First-principles data

According to DFT-PBEsol, PtZrSi (F-43m, #216) has a volume of 18.6 Å³/atom. In the lab, PtZrSi (Pnma) shows a volume of 16.17 Å³/atom (295 K, diffraction). At the rev-vdW-DF2 level, MoWSe4 (P-6m2, #187) (+2% biaxial strain in the (0001) plane, other dimensions held) shows a mean distance to the nearest neighbour of 2.557 Å, a shortest distance from Mo to its first shell of neighbours of 2.554 Å and a longest distance from Mo to its first shell of neighbours of 2.554 Å. According to DFT (LDA), SrMn2SbBi (P3m1, #156) (remark: doubtful) has a density of states within about 0.2 eV of the Fermi level of 0.477 states/eV per atom. According to PBEsol+SOC, a two-dimensional structure of ReSTe has a density of states within about 0.2 eV of the Fermi level of 0.757 states/eV per atom. At the DFT-PBE level, CrAl9Sn3Si5 (P-62m) shows a lattice constant a of 6.890 Å and a lattice constant c of 7.966 Å. At the hybrid DFT (HSE06) level, Al4TeSeS2 (P3m1) (+3% uniaxial strain along [11-20]) shows a calculated band gap of 0.91 eV. According to DFT-PBE, SnAg3 (P-6m2, #187) has a density of states within about 0.2 eV of the Fermi level of 0.263 states/eV per atom and a mean Fermi velocity of 12.39 10⁵ m/s. According to DFT (LDA), a two-dimensional structure of SbI3 (antimony triiodide) (+1.6% biaxial strain in its plane) has an electron affinity of 4.17 eV. At the PBEsol+D3 level, MgSrO4 (I422) shows a hole mass (harmonic mean over directions) of 1.380 m_e. According to DFT-PBEsol, CoPtMo2 (P3m1, #156) has a density of states within about 0.2 eV of the Fermi level of 0.986 states/eV per atom, a mean Fermi velocity of 3.325 10⁵ m/s, a spin polarisation near the Fermi level of -7.49 % and a largest spin moment on one atom of 0.736 μB. At the DFT-PBEsol level, SnMg2GeO6 (R3, #146) shows a density of 5.378 g/cm³, a mean distance to the nearest neighbour of 1.955 Å, a lattice constant a of 5.132 Å, a lattice constant c of 13.64 Å and a mean distance from the Mg site to its 3 nearest neighbours of 2.028 Å. At the DFT (r2SCAN) level, Mo3WN2 (C2/m, #12) shows a volume of 12.1 Å³/atom.